First-principles data

Ga2PAs (P3m1) by MACE-MPA-0 (machine-learned potential) => mean atomic volume 22.3 Å^3/atom
Pt₂PdNiSi₄ (#6) by BLYP => mean atomic volume 15.6 Å^3/atom
TaAuCu (P4/nmm) by r2SCAN => mean atomic volume 15.9 Å^3/atom
CrTi₂HfN₄ (#160) by MACE-MPA-0 (machine-learned potential) => mean atomic volume 9.9 Å^3/atom
CoNi4Cu2 (C2/m) by EAM (force field) => mean atomic volume 11.2 Å^3/atom
ordered Zr₀.₅Ti₀.₅Se₂ (#12) by MACE-MPA-0 (machine-learned potential) => mean atomic volume 26.2 Å^3/atom; vs lab value: Zr0.5Ti0.5Se2 (P2/m): volume 23.13 Å³/atom (diffraction)
PdNiAu6 (I4/mmm), +2% biaxial strain in the (001) plane by r2SCAN => mean atomic volume 16.4 Å^3/atom
CdZrN2 (P3m1) by BLYP => mean atomic volume 14.7 Å^3/atom
Kr (Fm-3m) by HSE06+D3 => mean atomic volume 54.5 Å^3/atom
VBiO₃ (#221) by PBEsol (remark: not the ground state) => mean atomic volume 11.5 Å^3/atom
TaNb₃W₂Mo₆ (#71), pressure: 9 GPa by r2SCAN => mean atomic volume 15.8 Å^3/atom
Hg₄SSeTe₂ (#40) by Stillinger-Weber (force field) => mean atomic volume 29.9 Å^3/atom
ScPd2Sb (Immm) by PBEsol+SOC => mean atomic volume 17.2 Å^3/atom
ordered MgSe₀.₁₂₅Te₀.₈₇₅ (#25) by HISS => mean atomic volume 32.5 Å^3/atom
B2 BaS, pressure: 1.5 GPa by PBEsol+D3(BJ) => mean atomic volume 25.4 Å^3/atom; vs lab value: BaS (Fm-3m) at ambient pressure: volume 32.58 Å³/atom (diffraction)
Y₂Cu₄Sb₅ (#139) by PBEsol => mean atomic volume 20.8 Å^3/atom
In7AlP8 (Pmm2) by PBEsol => mean atomic volume 20.5 Å^3/atom
WRuIr₂O₈ (#35), uniaxial strain ∥ [100]: +3% by PBEsol => mean atomic volume 10.9 Å^3/atom
ZnAs2Te (R3m) by BEEF-vdW => mean atomic volume 26.8 Å^3/atom
MgB₄ (#62), +2.4% (001) biaxial strain by r2SCAN => mean atomic volume 9.1 Å^3/atom; vs lab value: unstrained MgB4 (Pnma): volume 9.04 Å³/atom (diffraction)
Mo2NiPt (Pmm2), at 4 GPa by HSE06 => mean atomic volume 13.8 Å^3/atom
BS (#42) by LDA => mean atomic volume 13.4 Å^3/atom
ordered Sn₀.₂Ge₀.₈Te (#8), uniaxial strain ∥ [100]: -2% by PBEsol => mean atomic volume 27.1 Å^3/atom
Li₂BaCrO₄ (#121) by LC-ωPBE => mean atomic volume 12.9 Å^3/atom
NiPtAu₂Ag₄ (#6), -1.5% (001) biaxial strain by PBEsol => mean atomic volume 15.4 Å^3/atom
WSe₂ (#187) by GFN1-xTB (tight binding) (remark: doubtful: it relaxed to a cell whose proportions differ from the given one's by over 8%) => mean atomic volume 19.4 Å^3/atom; vs lab value: WSe2 (P63/mmc): volume 20.15 Å³/atom (diffraction)
La₄RuAu₃ (#25) by HSEsol => mean atomic volume 25.9 Å^3/atom
LaCuZnGe₂ (#119) by HSE12 => mean atomic volume 19.0 Å^3/atom
Sr₃Ag₂Zn₂Sb₄ (#164) by SOGGA => mean atomic volume 26.9 Å^3/atom
UWN₄ (#123), +1% (001) biaxial strain by HSE06 => mean atomic volume 10.9 Å^3/atom
ScTiTaO₆ (#163) by PBEsol => mean atomic volume 11.3 Å^3/atom
AgBC₄N₄ (#215), pressure: 3 GPa by HSE06 => mean atomic volume 18.0 Å^3/atom